Computed values

Crystal, Symmetry, System, lab value, Theory, Remark, Result
orthorhombic PdSeS, No. 29, -, -, SCAN, doubtful, "near-Fermi-level density of states (DOS, window half-width ≈ 0.4 eV) 0.143 states/eV per atom"
rhombohedral Sb2Se2Te, No. 166, "Sb_i (q = 0) center, 35-atom cell, from the pure elements", -, r2SCAN+rVV10, doubtful: it includes the strain energy of another functional's geometry, ΔE_f 2.92 eV
indium nitride, -, -, volume = 15.39 Å³/atom (diffraction), DFT-r2SCAN, -, mean atomic volume 15.6 A^3/atom
Ruddlesden-Popper barium orthoplumbate, -, "(001) facet, 19.9 Å film", -, DFT-PBEsol, -, surface energy σ 0.60 J m⁻²
hexagonal PdAu, No. 187, "(11-20) facet, 4.2 Å film", -, DFT-PBEsol, -, surface energy σ 1.66 J m⁻²
rutile vanadium dioxide, No. 136, "(001) facet, 7.0 Å film", -, DFT-r2SCAN, doubtful, surface energy σ 1.60 J m⁻²
Ga5P2As2Sb, Imm2, -, -, PET-MAD-S 1.6 (machine-learned potential), -, mean atomic volume 22.8 A^3/atom
trigonal Ti3Ta2Nb3C4, No. 156, "Cl_C center (site 1 of 4), 25% Cl", -, MS2, "doubtful: the average over energy may be far from the value at the Fermi level itself, and can even change the other way", "near-Fermi-level density of states (DOS, window half-width ≈ 0.4 eV) 0.713 states/eV per atom"